r2SCAN+rVV10 predicts that the GeSiN₂O(100) surface (P2₁, No. 4) (9.6 Å film) has an IP of 7.0 eV. HSE06@PBE gives a (0001) film of SrCd2P2 (about 15 Å thick (on the ordered crystal's own axes), with Pb for the outermost Cd) an IP of 3.8 eV. Measurements on Cd0.25Zn0.75O (alloy, P63mc) find a band gap of 2.46 eV (film, near-band-edge luminescence). r²SCAN gives ordered Cd₀.₂₅Zn₀.₇₅O (Cm, No. 8) a computed largest gap near EF of 0.727 eV and a computed HOMO-LUMO energy gap ΔEHL of 0.727 eV. PBE+D4 gives the (110) face of cesium chloride (CsCl) (Pm-3m, No. 221) (14.0 Å film) a surface energy of 0.2 J/m². r2SCAN+rVV10 predicts that GeBi₂Te₄ (R3m, No. 160) (remark: doubtful) has an electron band mass of 0.15 m_e. GGA-PBEsol predicts that the (10-10) surface of Pb2SSe (R-3m) (3.7 Å film) has an average nearest-neighbor distance of 2.695 angstrom, a z_max − z_min of the slab's atomic positions of 3.472 angstrom and a minimum interatomic distance of 2.539 angstrom. GGA-PBE predicts that a Cd_Al center in ordered Ga₀.₅Al₀.₅Sb (R3m, No. 160) (1 in 7) has a computed largest gap near EF of 0.220 eV and a computed HOMO-LUMO energy gap ΔEHL of 0.000 eV. r²SCAN gives In3GaSbN3 (Pm) (remark: doubtful: it includes the strain energy of another functional's geometry) a ΔH_mix relative to In₃GaN₄ (Pm) and In₃GaSb₄ (Pm) of 241.0 meV/atom. vdW-DF-cx predicts that the (111) face of nickel disilicide (NiSi₂) (Fm-3m, No. 225) (6.2 Å film) has a density of states within about 0.2 eV of the Fermi energy of 0.475 states/eV per atom. RPBE predicts that a neutral Vac_Si center (site 8 of 9) in ordered Sn₀.₁Si₀.₉ (Cm, No. 8) (30-atom cell, Sn-rich) (remark: doubtful: it includes the strain energy of another functional's geometry) has an E_form of 3.5 eV. GGA-PBEsol gives TiSn3S4TeSe3 (R3m) a density ρ of 5.061 g/cm3, an average nearest-neighbor distance of 2.556 angstrom, an a-axis lattice constant of 7.610 angstrom, an average nearest-neighbor distance around Te (CN = 4) of 3.024 angstrom and an average nearest-neighbor distance around Se (CN = 4) of 2.838 angstrom. In the lab, SnO2 (phase not stated) shows an electron affinity of 4.3 eV (conduction band minimum relative to vacuum). r²SCAN predicts that the (0001) face of stannic oxide (SnO₂) (P3₁21, No. 152) (10.6 Å film) has a CBM depth below vacuum of 5.3 eV.